Calculated properties

intermetallic NbAu2 (#191), P = 12 GPa | DFT (PBEsol) | cell volume per atom: 16.0 A^3/atom; vs expt.: NbAu2 (P6/mmm) at ambient pressure: volume = 16.89 Å³/atom (diffraction)
Ca2AuAs (Fm-3m) | revM11 | calculated band gap E_g: 3.79 eV
LiCa2SbO (P4/mmm) | TASK | m_e*: 0.20 mₑ
LaYO2 (R-3m), at 4.5 GPa | r2SCAN meta-GGA | min. optical phonon freq. at Γ (imag. as negative): 96.81 1/cm
manganese ditelluride (#164) | r2SCAN+rVV10 | elastic constant C12: 23.25 GPa | elastic constant C13: 25.84 GPa | elastic constant C33: 40.85 GPa | elastic constant C44: 10.67 GPa | largest local magnetic moment (spin contribution): 3.685 Bohr magnetons | Hill-averaged Poisson ratio: 0.322; vs expt.: MnTe2 (pyrite, Pa-3): ordered moment = 5 μB (for Mn)
Ga5AlN4Sb2 (#156) | r2SCAN meta-GGA (remark: without LO-TO splitting) | highest optical phonon frequency at Γ: 686 1/cm
BSiSbN4 (#146) | DFT (PBEsol) | harmonic mean of the directional hole effective masses: 1.504 mₑ
magnesium tin telluride Mg4SnTe5 (#139) | MACE-MPA-0 (machine-learned potential) | min. optical phonon freq. at Γ (imag. as negative): 31.48 1/cm